Calculated properties

FeC2N2S2 (C2/m, no. 12)
functional: r2SCAN+rVV10
remark: not the ground state
a-axis lattice constant: 10.55 Å
lattice parameter b: 3.687 Å
unit-cell parameter c: 6.110 Å
ρ: 2.481 g/cm³
nearest-neighbor distance averaged over all atoms: 1.422 Å
cell angle beta (conventional cell): 104.3 deg
expt.: a = 10.63, b = 3.742, c = 6.168 Å (10 K, neutron powder diffraction, on the paper's own axes)

MoRh3Zn2 (P4/mmm)
functional: PBEsol
elastic modulus C33: 257.9 GPa
elastic modulus C44: 144.1 GPa
direction-averaged Drude plasma frequency: 5.902 eV
intraband plasma frequency ωp (E ∥ ab): 6.432 eV
intraband plasma energy for polarisation parallel to the c axis: 4.665 eV
directionally averaged resistivity–mean free path product: 8.168 10⁻¹⁶ Ω m²